Computed values

wurtzite GaN (P6₃mc, #186) | Stillinger-Weber (force field) | volume 11.5 Å^3/atom [expt.: volume = 11.52 Å³/atom (diffraction)]